Calculated properties

## Pt5V3 in P4/mmm
DFT-HSE06 results
calculated band gap: 0.00 eV

## Cu3Fe in I4/mmm
DFT-HSE06 results
formation energy: 0.07 eV/atom

## Tl3ZnAsSe4 in P1, +1% biaxial strain parallel to (001), zero out-of-plane strain
HSEsol results
calculated band gap: 0.68 eV

## MgIr8 in I4/mmm
DFT-PBEsol results
volume: 14.2 Å³/atom

## GaY3N4 in Imm2
DFT-r2SCAN results
density: 5.106 g/cm³
mean distance to the nearest neighbour: 2.136 Å
lattice constant a: 3.736 Å
lattice constant b: 10.04 Å
lattice constant c: 6.807 Å
mean distance from the Y site to its 5 nearest neighbours: 2.347 Å

## CuW3 in Immm, on the lattice of TiW3
DFT (LDA) results
calculated band gap: 0.00 eV

## ZrS2 in R-3m
r2SCAN+D3(BJ) results
volume: 23.2 Å³/atom

## BaSrSb in I4/mmm, lattice fixed to that of SrCaSb
DFT-PBEsol results
density of states within about 0.2 eV of the Fermi level: 0.436 states/eV per atom

## ordered Hf0.2Ti0.8Te2 in P-3m1
r2SCAN+D3(BJ) results
lattice constant a: 3.824 Å
lattice constant c: 32.75 Å
density: 6.590 g/cm³
mean distance to the nearest neighbour: 2.786 Å

## Ba2SiO4 in P21/m, -3.6% biaxial strain parallel to (100), zero out-of-plane strain
DFT (LDA) results
remark: doubtful
hole mass (harmonic mean over directions): 4.496 m_e

## B2Al3NP4 in R3m
DFT-r2SCAN results
calculated smallest direct gap: 0.441 eV

## MgCdS2 in P3m1
DFT-HSE06 results
density: 3.461 g/cm³
mean distance to the nearest neighbour: 2.477 Å

## TiPtS2Se2 in P-3m1
rev-vdW-DF2 results
volume: 20.1 Å³/atom

## ordered Hf0.5Ti0.5O2 in Cmmm, lattice fixed to that of HfGeO4
DFT-PBEsol results
bulk modulus: 271 GPa
observed: Hf0.5Ti0.5O2 (columbite-type (alpha-PbO2), disordered cations, Pbcn): bulk modulus = 147 GPa (ceramic, 300 K, high-pressure x-ray diffraction)

## Y6WS12 in R-3, -2.4% biaxial strain in the (0001) plane, other dimensions held
GLLB-SC results
calculated smallest direct gap: 1.365 eV

## NiNa2O2 in Immm, -1.5% biaxial strain parallel to (100), zero out-of-plane strain
DFT-PBEsol results
electron effective mass: 1.17 m_e

## MnAlCl6 in C2/m
DFT-HSE06 results
largest spin moment on one atom: 3.891 μB

## SnGeSi4N8 in I-4
PET-OMat-S (machine-learned potential) results
lowest optical phonon at the zone centre (negative if imaginary): 151.1 cm⁻¹

## As3Al2N3P2 in Cm
DFT-r2SCAN results
formation energy: -0.12 eV/atom

## Pt6CrW in Pmm2
DFT-PBEsol results
volume: 14.7 Å³/atom

## ZrSnSe2S2 in P-4, +2.4% biaxial strain in the (110) plane
HSE06@PBE results
calculated band gap: 1.99 eV

## C6FI2N3O6 in C2, pressure: 2 GPa
HSE06+D3 results
volume: 14.6 Å³/atom

## ZrCuLa3S7 in P63, (10-10) biaxial strain, ε = +1.2%
HISS results
electron effective mass: 0.67 m_e

## NiCuCs2Cl6 in P-3m1
TM results
remark: doubtful: it includes the strain energy of another functional's geometry
formation energy: -1.34 eV/atom